Calculated properties

With HSE06+D3, we obtain for HRhS₂ [Pmn2₁] (+0.8% biaxial strain parallel to (010)) a theoretical smallest valence-to-conduction band gap at the same k-point of 1.670 eV, an energy relative to the unstrained structure of 1.167 meV/atom and an average in-plane normal stress (+ tensile, − compressive) of 1.540 GPa.

With BLYP, we obtain for GaAl₂As₃ [P3m1] (+1.2% biaxial strain parallel to (0001)) a theoretical smallest valence-to-conduction band gap at the same k-point of 0.975 eV.

With HSE06+D3(BJ), we obtain for C₄H₃IN₂ [P2₁/c] (at the lattice parameters of C₄H₃BrN₂) a theoretical smallest valence-to-conduction band gap at the same k-point of 3.659 eV.

Calculations on HgPbS [P3m1] with HSE yield a theoretical smallest valence-to-conduction band gap at the same k-point of 1.510 eV.

With TPSS, we obtain for Sr₄MgSe₅ [I4/mmm] a theoretical smallest valence-to-conduction band gap at the same k-point of 2.120 eV.

Calculations on alpha-AlF3 [R-3c] with GW (G0W0 from PBEsol) yield a theoretical smallest valence-to-conduction band gap at the same k-point of 12.48 eV. Experimentally, it has a band gap of 11.0 eV (approximate value).

With MS2, we obtain for NaBeSb [P4/nmm] (at the lattice parameters of NaBeAs) a theoretical smallest valence-to-conduction band gap at the same k-point of 0.816 eV.

Calculations on CaSn₂O₅ [C2/c] with v2-sregTM yield a theoretical smallest valence-to-conduction band gap at the same k-point of 1.907 eV.

Calculations on PbZn4S3Se2 [I-4m2] with HSE yield a theoretical smallest valence-to-conduction band gap at the same k-point of 2.099 eV.

With LAK, we obtain for CdZn3O4 [Cm] (on the lattice of MgZn3O4) a theoretical smallest valence-to-conduction band gap at the same k-point of 1.089 eV. As measured, CdZn3O4 (alloy, P63mc) has a band gap of 2.46 eV (film, near-band-edge luminescence).

Calculations on NaLaZr2O6 [R3] (on the lattice of NaLaTi2O6) with DD-r2SCANH yield a theoretical smallest valence-to-conduction band gap at the same k-point of 6.774 eV.

With HISS, we obtain for Sr₂Y₂O₅ [P4/mmm] a theoretical smallest valence-to-conduction band gap at the same k-point of 4.692 eV.